Calculations on a neutral Pt vacancy (site 1 of 4) in ZrMoPt4Si6 in Pm (24-atom cell) with DFT-PBEsol yield a near-Fermi-level density of states (DOS, window half-width ≈ 0.4 eV) of 0.315 states/eV per atom.
With DFT (LDA), we obtain for orthorhombic NbWS4 in No. 51 a near-Fermi-level density of states (DOS, window half-width ≈ 0.4 eV) of 0.491 states/eV per atom.
With LDA (VWN), we obtain for a (3 1 1)-oriented surface of fcc copper (10.7 Å thin film) a computed electronic band gap of 0.00 eV. Experimentally, bulk Cu (Fm-3m) has a band gap of 0 eV (a metal, no gap).
Calculations on the (001) surface of CdO in Fm-3m (9.4 Å film) with DFT-PBE yield a near-Fermi-level density of states (DOS, window half-width ≈ 0.2 eV) of 0.055 states/eV per atom.
Calculations on a (11-20)-oriented surface of trigonal MgZnO2 in No. 156 (9.9 Å thin film) with rigid-ion Morse (force field) yield a specific surface energy of 1.27 J/m2.
With DFT (LDA), we obtain for monoclinic MnFe5 in No. 10 a total magnetic moment per atom of 1.80 Bohr magnetons per atom.
With DFT (LDA), we obtain for the Te_I defect in orthorhombic bismuth selenoiodide (BiSeI) in No. 62 (substitution level 1/8) a net spin magnetic moment per cell of 1 μB and a highest spin moment of any atom of 0.665 μB.
Calculations on a film with its surfaces parallel to the (001) planes of rubidium bromide (RbBr) (thickness ≈ 10 Å, Cs substituted for the outermost Rb) with DFT-PBE yield an ionization potential (IP) of 5.36 eV.
With PET-OMAD-S (machine-learned potential), we obtain for the (001) surface of ZrNF in P21/c (10.6 Å film) a specific surface energy of 2.14 J/m2.
With rev-vdW-DF2, we obtain for triclinic PtPdSe2S2 in No. 2 a formation energy of -0.30 eV per atom.
With DFT-PBE, we obtain for rhombohedral CdZn4S5 in No. 160 (remark: doubtful: it includes the strain energy of another functional's geometry) a formation energy of -0.76 eV per atom.
With PET-OMat-S+D3(BJ) (machine-learned potential), we obtain for the neutral V_Se defect (site 1 of 4) in a sheet of SnGeBi4Se4Te4 (28-atom supercell, referenced to the pure elements) an E_form of 1.62 eV.
With DFT-PBEsol, we obtain for the neutral V_Sc defect in rhombohedral ScInAl2O6 in No. 146 (40 atoms/cell) an average outward relaxation of the first-neighbor shell around the defect of 0.155 angstrom and a largest host-atom relaxation distance of 0.472 angstrom.
With EAM (force field), we obtain for monoclinic Fe4Co in No. 12 a cell volume per atom of 11.6 Å³ per atom.
Calculations on the Zn_Al defect in orthorhombic RuAl2 in No. 70 (substitution level 1/16) with PET-OMat-S (machine-learned potential) yield an energy of substitution of 0.70 eV.
With DFT-PBEsol, we obtain for the neutral V_Ti defect in monoclinic hafnium titanate (HfTiO4) in No. 11 (24-atom supercell, referenced to the pure elements) an E_form of 14.31 eV.